Calculated properties

- Ag2CuAl2 (space group R3m, rhombohedral), (11-20) face, slab thickness = 5.7 Å: HISS (remark: doubtful: it includes the strain energy of another functional's geometry) surface formation energy 1.0 J/m²
- W5Ir4Ni (space group P4/mmm, tetragonal), (110) face, slab thickness = 3.9 Å: r²SCAN surface formation energy 3.3 J/m²
- BaMgF4 (space group Cmcm, orthorhombic), (010) face, slab thickness = 21.6 Å: HISS+SOC calculated direct gap Eg,dir 9.773 eV; vs experiment: bulk BaMgF4 (Cmc21): optical gap 9.5 eV (absorption onset from transmission and excitation spectra)
- Ba3Ti2O6 (space group I4/mmm, tetragonal), neutral Ba vacancy (V_{Ba}) (9-fold site), relative to the pure elements, supercell of 44 atoms: r²SCAN energy of formation 1.8 eV